{"compound": "GePbCSn", "space_group": "Pmm2, orthorhombic", "method": "PET-OMat-S (machine-learned potential)", "arithmetic mean of the Voigt and Reuss shear moduli [GPa]": 18.54, "polycrystalline Young's modulus (Hill) [GPa]": 49.60}
{"compound": "W5Ge3Si7", "space_group": "Fmm2, orthorhombic", "method": "DFT (PBE)", "longest Ge bond length in the first coordination shell [Å]": 2.717}
{"compound": "Pb2GeSi", "space_group": "R3m, rhombohedral", "method": "DFT-LDA", "electronic density of states near the Fermi level (within about 0.2 eV) [states/eV per atom]": 0.520, "average electron speed at the Fermi level [10⁵ m/s]": 8.021}
{"compound": "gallium nitride", "space_group": "P6_3/mmc, hexagonal", "experiment": "GaN (hexagonal, P63mc): band gap = 3.45 eV", "method": "DFT (r2SCAN)", "calculated lowest direct bandgap [eV]": 2.225}
{"compound": "NbC", "space_group": "P63/mmc", "experiment": "NbC (Fm-3m): volume = 11.16 Å³/atom (diffraction)", "method": "DFT (PBEsol)", "V/N [A^3/atom]": 11.2}
{"compound": "LuIn2AlO6 (lutetium indium aluminum oxide)", "space_group": "R3, rhombohedral", "method": "DFT (PBEsol)", "c44 [GPa]": 71.69, "isotropic Poisson ratio (VRH)": 0.308, "polycrystalline longitudinal elastic wave velocity v_l [km s⁻¹]": 6.002, "polycrystalline shear wave velocity [km s⁻¹]": 3.160, "Debye characteristic temperature from elastic data [K]": 463.8}
{"compound": "In3AlP4 (indium aluminum phosphide)", "space_group": "P-4m2, tetragonal", "method": "GFN1-xTB (tight binding)", "B_0 [GPa]": 70}
{"compound": "Si3Ge5", "space_group": "Pm, monoclinic", "system": "+2% biaxial strain in the (010) plane", "method": "GFN1-xTB (tight binding)", "V/N [A^3/atom]": 24.0}
{"compound": "Cs2NaCoF6", "space_group": "R-3m", "method": "r2SCAN+rVV10", "largest single-site spin moment (m_max) [μ_B]": 3.116}
{"compound": "In4PAs2Sb", "space_group": "P3m1, trigonal", "system": "P3m1 order with 30% unlike pairs", "method": "GFN1-xTB (tight binding)", "V/N [A^3/atom]": 29.1}
{"compound": "ZrSn3S8 (zirconium tin sulfide)", "space_group": "R-3m, rhombohedral", "system": "-3% uniaxial strain along [0001]", "method": "RPBE", "CBM effective mass [m0]": 0.17}
{"compound": "zirconium titanate", "space_group": "Pmmm, orthorhombic", "system": "+2% uniaxial strain along [001]", "method": "GLLB-SC", "remark": "doubtful", "CBM effective mass [m0]": 1.47}
{"compound": "PtSi", "space_group": "P213", "experiment": "PtSi (Pnma): volume = 14.95 Å³/atom (diffraction)", "method": "AM05", "V/N [A^3/atom]": 14.5}
{"compound": "GaAl5P3As3", "space_group": "P3m1", "system": "+1% biaxial strain in the (0001) plane", "method": "GFN1-xTB (tight binding)", "ΔE vs. the undeformed cell [meV per atom]": 1.883, "average in-plane stress (tensile positive) [GPa]": 1.369}
{"compound": "Li2FeP2S6", "space_group": "P312, trigonal", "method": "DFT (PBEsol)", "V/N [A^3/atom]": 17.9}
{"compound": "Ge4OS3", "space_group": "Pm", "system": "-0.8% uniaxial strain along [010]", "method": "rev-vdW-DF2", "V/N [A^3/atom]": 19.8}
{"compound": "In4Sb3P", "space_group": "P-43m, cubic", "method": "DFT-LDA", "V/N [A^3/atom]": 31.2}
{"compound": "K5CuSe3 (potassium copper selenide)", "space_group": "P-62m, hexagonal", "method": "DFT-LDA", "remark": "doubtful: it includes the strain energy of another functional's geometry", "formation energy per atom [eV atom⁻¹]": -0.85}
{"compound": "orthorhombic iron tetraboride", "system": "-1.6% biaxial strain in the (100) plane", "experiment": "FeB4 (orthorhombic Pnnm): a = 4.579, b = 5.298, c = 2.999 Å (single crystal X-ray diffraction, on the paper's own axes)", "method": "DFT (PBEsol)", "a [Å]": 4.533, "b-axis length [Å]": 5.181, "unit-cell parameter c [Å]": 2.942, "density ρ [g/cm^3]": 4.762, "average nearest-neighbor distance ⟨d_NN⟩ [Å]": 1.746, "minimum first-shell distance around Fe [Å]": 1.981}
{"compound": "rutile niobium dioxide", "experiment": "density = 5.9 g/cm³ (rutile type), a = 4.84 Å (rutile)", "method": "DFT (PBEsol)", "density ρ [g/cm^3]": 5.932, "average nearest-neighbor distance ⟨d_NN⟩ [Å]": 2.012, "a [Å]": 4.922, "unit-cell parameter c [Å]": 2.886, "average Nb-site bond length (6 nearest neighbors) [Å]": 2.043}
{"compound": "gallium-II", "space_group": "I-43d, cubic", "system": "+0.5% biaxial strain in the (111) plane", "method": "DFT (r2SCAN)", "remark": "doubtful", "minimum first-shell distance around Ga [Å]": 2.776, "longest Ga bond length in the first coordination shell [Å]": 2.830}
{"compound": "SnSe", "system": "sheet, +2.4% biaxial strain in its plane", "method": "DFT (PBE)", "ΔE vs. the undeformed cell [meV per atom]": 6.979, "avg. in-plane σ_2D (tension > 0) [N/m]": 0.994}
{"compound": "TiGeO4", "space_group": "Pmn21", "system": "on the lattice of SnGeO4", "method": "DFT (PBE)", "lowest Γ-point phonon frequency excluding acoustic modes (imaginary reported as negative) [cm^-1]": -90.17, "average electronic part of the relative permittivity": 6.214, "direction-averaged n(0)": 2.493}
{"compound": "ruthenium", "experiment": "volume = 13.55 Å³/atom (diffraction)", "method": "DFT-LDA", "V/N [A^3/atom]": 13.1}
{"compound": "GeSi9", "space_group": "R3m", "system": "+1% uniaxial strain along [1-100]", "method": "DFT (PBE)", "calculated electronic band gap [eV]": 0.51}
{"compound": "SnSi5C6", "space_group": "R3, rhombohedral", "system": "-1.5% uniaxial strain along [1-100]", "method": "PET-OMat-S (machine-learned potential)", "V/N [A^3/atom]": 11.2}
{"compound": "Ge4SSe3", "space_group": "Pm", "system": "-2.4% biaxial strain in the (001) plane, other dimensions held", "method": "rev-vdW-DF2", "ΔE vs. the undeformed cell [meV per atom]": 9.570, "average in-plane stress (tensile positive) [GPa]": -2.893}
{"compound": "scandium aluminate", "space_group": "C2/c, monoclinic", "system": "at 8 GPa", "method": "DFT (PBE)", "calculated electronic band gap [eV]": 4.02}
{"compound": "alpha-quartz silica", "space_group": "P3_121, trigonal", "system": "+3% biaxial strain in the (11-20) plane", "experiment": "unstrained SiO2 (α-quartz, P3121): band gap = 8.9 eV", "method": "PBE+D3", "calculated electronic band gap [eV]": 5.44}
{"compound": "intermetallic Sm5Co2Al4", "space_group": "Pbam, orthorhombic", "method": "DFT (PBE)", "formation energy per atom [eV atom⁻¹]": -0.33}
{"compound": "TiSi5N8", "space_group": "R-3m, rhombohedral", "method": "MACE-MPA-0 (machine-learned potential)", "V/N [A^3/atom]": 8.9}
{"compound": "YInAl2N4", "space_group": "Pmmm", "method": "DFT (PBEsol)", "a [Å]": 3.181, "b-axis length [Å]": 4.528, "unit-cell parameter c [Å]": 6.270, "density ρ [g/cm^3]": 5.767, "average nearest-neighbor distance ⟨d_NN⟩ [Å]": 2.222}